Simulation summary

BaNi2O8Sb2 [R3, no. 146] / CHGNet 0.3.0 (machine-learned potential) / atomic volume: 15.1 A^3/atom
Bi2STe2, isolated sheet, +3.6% uniaxial strain along a shortest lattice vector / r2SCAN / electron effective mass: 0.11 mₑ
InN / LDA (remark: doubtful) / c44: 49.88 GPa / Poisson's ratio (Voigt–Reuss–Hill average): 0.331 / Vickers hardness HV from an empirical formula: 8.514 GPa / longitudinal wave velocity of the polycrystalline aggregate: 5.588 km s⁻¹ / polycrystalline shear wave velocity: 2.807 km s⁻¹ / ΘD (elastic): 380.5 K; vs observed: Vickers hardness = 11.2 GPa, Debye temperature = 660 K (calorimetric, fit over narrow temperature range, heat capacity Debye fit); InN (P63mc): C44 = 55 GPa (film, grazing-incidence inelastic x-ray scattering)
AlB2N3 [Cm, no. 8], at 6 GPa / LDA / atomic volume: 8.4 A^3/atom
Ge2S5Sb2 [Cm, no. 8] / HSE06 / computed smallest valence-to-conduction band gap at the same k-point: 0.565 eV
BGaN2 [P3m1, no. 156] / PBEsol / computed smallest valence-to-conduction band gap at the same k-point: 3.319 eV
CuGaO8W2 [P2, no. 3], -2% uniaxial strain along [100] / PBE / a-axis length: 4.575 Å / b lattice parameter: 5.768 Å / unit-cell parameter c: 5.017 Å / mass density: 7.889 g/cm^3 / mean distance to the closest neighbouring atom: 1.901 Å / distance from oxygen to the closest atom in its first coordination shell: 1.826 Å
alpha-Zr [P63/mmc, no. 194], +2% uniaxial strain along [11-20] / PET-OMat-S (machine-learned potential) (remark: without LO-TO splitting) / top zone-centre optical mode: 135 cm^-1
O4SiTi [F-43m, no. 216] / SevenNet-l3i5 (machine-learned potential) / G_Hill: 24.25 GPa / aggregate Young's modulus Y (VRH): 67.55 GPa / c11: 126.2 GPa / c12: 94.51 GPa / c44: 32.29 GPa / Poisson's ratio (Voigt–Reuss–Hill average): 0.393
2H-Se2W / PBE0 / computed band gap: 2.02 eV; vs observed: band gap = 1.2 eV (layer-type)
Mg2Ni9Pr [R-3m, no. 166] / PBE / atomic volume: 13.6 A^3/atom
CrN3NbTi [P-3m1, no. 164], +3.6% uniaxial strain along [0001] / WC / DOS within ~0.4 eV of EF: 0.497 states/eV per atom / spin polarization near the Fermi level: 10.81 % / largest local spin magnetic moment μ_spin: 2.133 μ_B
O6PbSnTi2 [P4/mmm, no. 123] / LDA (remark: doubtful) / direction-averaged hole mass mh (harmonic mean): 0.402 mₑ
Al9MoTaTi [Fmm2, no. 42] / PET-OMat-S (machine-learned potential) / G_Hill: 90.02 GPa / aggregate Young's modulus Y (VRH): 217.8 GPa / Poisson's ratio (Voigt–Reuss–Hill average): 0.210 / longitudinal wave velocity of the polycrystalline aggregate: 6.979 km s⁻¹ / polycrystalline shear wave velocity: 4.229 km s⁻¹ / ΘD (elastic): 556.8 K
α-GeTe [R3m], +1.5% uniaxial strain along [11-20], other dimensions held / PBEsol (remark: without LO-TO splitting) / top zone-centre optical mode: 119 cm^-1; vs observed: unstrained GeTe (rhombohedral ferroelectric, R3m): highest zone-centre phonon = 127 cm⁻¹ (Raman scattering)
Co7Fe8Ni [P4/mmm, no. 123] / PBE / a-axis length: 2.848 Å / unit-cell parameter c: 22.73 Å / mass density: 8.270 g/cm^3 / mean distance to the closest neighbouring atom: 2.461 Å / distance from cobalt to the closest atom in its first coordination shell: 2.450 Å / maximum first-shell Co–neighbour separation r_max: 2.468 Å